DFT results

At the LDA (VWN) level, hexagonal MnCo5 (No. 189) shows a density of states within about 0.2 eV of the Fermi level of 1.772 states/eV per atom.

At the PBEsol level, rock-salt gallium antimonide shows a volume of 23 Å³ per atom.

According to r2SCAN, tetragonal Pt2Al3 (No. 139) (in the Co2Al3 lattice) has a mean distance to the nearest neighbour of 2.476 Å and a mean distance from the Pt site to its 8 nearest neighbours of 2.507 Å.

At the PBEsol level, monoclinic Ca4Cd2SbAsBi2 (No. 8) (remark: doubtful: the gap is so narrow that the bands may be crossed or inverted) shows a calculated smallest direct gap of 0.223 eV.

According to TASK, orthorhombic InAl4As3Bi2 (No. 44) has a calculated smallest direct gap of 1.276 eV.

According to DD-r²SCANH, monoclinic SnGe7As8Se8 (No. 3) has a calculated band gap of 2.3 eV.

According to HSE06, monoclinic Mg2OsRuO8 (No. 3) (remark: doubtful) has a calculated band gap of 0.8 eV.

At the LDA level, cinnabar-type mercury selenide shows a volume of 24 Å³ per atom. When HgSe (F-43m) is measured, the volume is 28.15 Å³/atom (diffraction).

According to SevenNet-l3i5 (machine-learned potential), KSr2O6I (R-3) (+0.75% biaxial strain in the (11-20) plane) has a volume of 16 Å³ per atom.

At the AM05 level, tetragonal BaCd2Sb (No. 99) (in the BaIn2Sb lattice) shows a density of states within about 0.2 eV of the Fermi level of 0.528 states/eV per atom, a mean Fermi velocity of 4.299 10⁵ m/s, a Drude plasma energy (mean over directions) of 3.115 eV, a Drude plasma energy (in the basal plane) of 3.270 eV, a Drude plasma energy (along c) of 2.781 eV and a resistivity times mean free path, ρλ (mean over directions) of 27.60 10⁻¹⁶ Ω m².

According to HSEsol+SOC, trigonal Ba3Sc2ZrO9 (No. 164) (biaxially strained by +1.5% in the (11-20) plane) has a volume of 15 Å³ per atom.

At the PET-OMat-S (machine-learned potential) level, cubic Mo3Pd (No. 223) shows a shear modulus (Hill average) of 67.79 GPa, a Young's modulus (Hill average) of 185.3 GPa, an elastic constant C11 of 382.0 GPa, an elastic constant C12 of 157.2 GPa, an elastic constant C44 of 47.71 GPa and a Poisson's ratio (Hill average) of 0.367.

According to r²SCAN+D3(BJ), tetragonal CaMgGe2Al (No. 119) has a calculated band gap of 0.0 eV.

At the PET-MAD-S 1.6 (machine-learned potential) level, tetragonal Cd2GeSiBi4 (No. 82) (remark: metallic, and in good metals electrons carry most of the heat; the lattice part leaves out scattering by electrons, so may be too high) shows a lowest optical phonon at the zone centre (negative if imaginary) of 25.66 cm⁻¹, a mean lattice thermal conductivity at 300 K of 3.461 W/(m K), a lattice thermal conductivity across the c axis at 300 K of 3.547 W/(m K), a lattice thermal conductivity along the c axis at 300 K of 3.289 W/(m K) and a mean lattice thermal conductivity at 300 K with a single isotope of each element of 3.481 W/(m K).

According to MACE-MPA-0 (machine-learned potential), tetragonal CdSb2 (No. 98) (under biaxial strain of +1.5% in the (110) plane, other dimensions fixed) (remark: without LO-TO splitting) has a top optical phonon of 151 cm⁻¹.

According to HISS, hexagonal ZrCuSn (No. 186) (remark: without LO-TO splitting) has a top optical phonon of 219 cm⁻¹.

At the BEEF-vdW level, tetragonal SrRhSn (No. 129) (remark: doubtful: the average over energy may be far from the value at the Fermi level itself, and can even change the other way) shows a density of states within about 0.2 eV of the Fermi level of 0.930 states/eV per atom.

At the PBEsol level, orthorhombic Sn2Pb2CGe3 (No. 25) shows a volume of 26 Å³ per atom.

According to SevenNet-l3i5 (machine-learned potential), Co2Ga3 (P-3m1) has an elastic constant C44 of 49.13 GPa, a Poisson's ratio (Hill average) of 0.329, a longitudinal speed of sound in a polycrystal of 5.234 km/s, a transverse speed of sound in a polycrystal of 2.643 km/s and an elastic Debye temperature of 366.7 K.

At the PBEsol level, rhombohedral BaB2SnO6 (No. 148) (under biaxial strain of -1.5% in the (0001) plane, other dimensions fixed) (remark: without LO-TO splitting) shows a top optical phonon of 1250 cm⁻¹.

At the r2SCAN level, Cs2K3ClI4 (Immm) shows a mean electron mass of 0.37 electron masses.

According to PBEsol, hexagonal ZnAg6Al (No. 187) (remark: without LO-TO splitting) has a top optical phonon of 218 cm⁻¹.

According to PET-OMat-S (machine-learned potential), orthorhombic Cu2ZnGeS2Se2 (No. 42) has a volume of 21 Å³ per atom.

At the r2SCAN level, orthorhombic Mg6TaNbN6 (No. 38) shows a bulk modulus of 109 GPa.